Computed values

LDA predicts that fluorite-type AuIn2 has a c33 of 102 GPa, a c44 of 25.4 GPa and a c66 of 25.4 GPa.
MS2 gives 1T-PtS2 in P-3m1 (remark: without LO-TO splitting) a highest phonon wavenumber at q = 0 (without LO–TO splitting) of 341 cm-1. When PtS2 (P-3m1) is measured, the highest zone-centre phonon is 343 cm⁻¹ (film, Raman).
PBE+U gives pyrite cobalt disulphide a c33 of 114 GPa, a c44 of 61.7 GPa and a c66 of 61.7 GPa.
r2SCAN gives 1T-germanium(II) iodide a cohesive energy per atom of 2.44 eV/atom. Measurements on it find a cohesive energy of 2.31 eV per atom (heats of formation).
revPBE gives hcp thallium metal a bulk modulus K of 22 GPa. In experiments on it, the bulk modulus is 35.9 GPa (300 K).
r2SCAN gives sulvanite copper niobium sulfide a ΔHf of -0.71 eV/atom.
r2SCAN predicts that monoclinic bismuth manganese trioxide in C2/c, #15 has a ΔHf of -1.68 eV/atom.
PBE0 gives α-germanium monoselenide in Pnma, #62 a computed electronic band gap of 2.03 eV. Experiment gives it a band gap of 1.08 eV (powder, optical reflectance).
r2SCAN gives orthorhombic disilicon dinitride oxide in Cmc21, #36 a c33 of 338 GPa, a c44 of 144 GPa and a c66 of 79.4 GPa.
r2SCANh predicts that monoclinic manganese(II) tungstate in P2/c, #13 has a bulk modulus K of 143 GPa. In experiments on it, the bulk modulus is 131 GPa (single crystal, high-pressure single-crystal diffraction of Macavei and Schulz).
PBEsol predicts that α-silver gallate has a c33 of 438 GPa, a c44 of 16.2 GPa and a c66 of 77.7 GPa.
revPBE gives aragonite CaCO3 in Pnma a high-frequency dielectric constant ε∞ of 2.79. In experiments on CaCO3 (R-3c), the electronic permittivity is 2.17 (along c, infrared reflectance).
G0W0 from HSE06 gives Pb3(B3O7)(NO3) in Pnma (on the r2SCAN structure) a computed electronic band gap of 6.06 eV.
rVV10 gives zinc-blende cadmium(II) selenide in F-43m, #216 a ΔHf of -0.57 eV/atom. In experiments on CdSe (P63mc), the formation enthalpy is -0.7048 eV/atom.
rev-vdW-DF2 gives cubic tricobalt tetraoxide a Co spin moment of 2.09 Bohr magnetons. In experiments on it, the ordered moment is 3.02 μB (normal spinel, for Co).
PBEsol predicts that hexagonal B2 Co3 Y1 in P6/mmm, #191 has a longitudinal sound speed of 7.33 km/s, a shear wave velocity of 4.22 km/s and a θ_Debye of 635 K. Experimentally, it has a Debye temperature of 573 K (calorimetric, specific heat).